DFT results

crystal, symmetry, functional, average volume per atom [Å^3/atom], experiment
Nb3Rh2In3, #189, DFT (r2SCAN), 18.2, -
CaIr5Zn7, #44, DFT (r2SCAN), 15.7, -
Sr2CdO2I2, P21/c, r2SCAN+rVV10, 25.0, -
Ra5AmO6, #12, DFT (r2SCAN), 22.0, -
MoNi2Pt, #62, DFT (r2SCAN), 12.8, -
RhTeS, #198, DFT (r2SCAN), 19.2, -
Ba5Pb2I2, #64, r2SCAN+rVV10, 46.1, -
C16H10CoN12, #12, r2SCAN+rVV10, 11.2, "volume 11.77 Å³/atom (293 K, diffraction)"
AgUBr5, C2/c, r2SCAN+rVV10, 32.2, -
NaClF2, #166, DFT (r2SCAN), 16.8, -
RbPuGeSe3, #11, r2SCAN+rVV10, 31.7, -
Mn5Ru3, Cmmm, DFT (r2SCAN), 13.5, -
MoF4, Fmmm, r2SCAN+U+rVV10, 12.5, -
BaAg(SeO3)2, C2/c, DFT (r2SCAN), 15.7, -
Co5Sn7, #107, DFT (r2SCAN), 17.7, -
TaNi9Al2, #123, DFT (r2SCAN), 11.3, -
Cu2BeGeTe4, #82, r2SCAN+rVV10, 25.2, -
SnGeS2, Pmn21, r2SCAN+rVV10, 22.7, -
Mg2AuIn2, I4/mmm, DFT (r2SCAN), 21.6, -
Sc4O4S3, Amm2, DFT (r2SCAN), 14.2, -
C4H6O6Zn, #14, r2SCAN+rVV10, 8.7, "volume 9.06 Å³/atom (298 K, diffraction)"
CrSCl, #160, r2SCAN+rVV10, 19.8, -
Li2MoO3, #12, r2SCAN+U, 9.3, -
SrPtN, #131, DFT (r2SCAN), 18.8, -